DFT results

| Formula | Space group | System | Method | Result | measured |
|---|---|---|---|---|---|
| trigonal Ge2As2Te5 | P-3m1 | - | r2SCAN meta-GGA | computed smallest direct gap 0.415 eV | - |
| rutile GeO2 | P42/mnm | -2% uniaxial strain along [001] | GW (G0W0@HSE06) | computed smallest direct gap 5.033 eV | unstrained GeO2 (rutile, P42/mnm): band gap 4.6 eV (single crystal, spectroscopic ellipsometry) |
| rhombohedral RhLiNa2Cl6 | R3 | - | HSE06 hybrid DFT | computed smallest direct gap 3.763 eV | - |
| trigonal Be2LiNaSb2 | P-3m1 | uniaxial [11-20] strain of +1.2% | HSE06 hybrid DFT | computed smallest direct gap 2.186 eV; energy relative to the unstrained cell 1.048 meV/atom; uniaxial stress, positive in tension 1.383 GPa | - |